- trigonal Hg2 S3 Se1 Zn2 in No. 156: PBEsol elastic stiffness constant C44 18.60 GPa, Hill-averaged Poisson ratio 0.352, polycrystalline longitudinal sound velocity 3.768 km s⁻¹, transverse elastic wave velocity in the polycrystal 1.801 km s⁻¹, Debye temperature Θ_D from the average sound velocity 211.9 K
- RbGeI3 in Pm-3m: LDA (VWN) calculated minimum direct band gap 0.589 eV
- B11 ZrAg: EAM (force field) (remark: doubtful: it relaxed to a cell whose proportions differ from the given one's by over 8%) volume 20.4 Å3/atom; vs experiment: volume = 19.85 Å³/atom (diffraction)
- rhombohedral Al4 Mo2 Pt1 Rh1 in No. 166, under an applied pressure of 12 GPa: PBEsol (remark: doubtful) net spin moment 0.01 μ_B/atom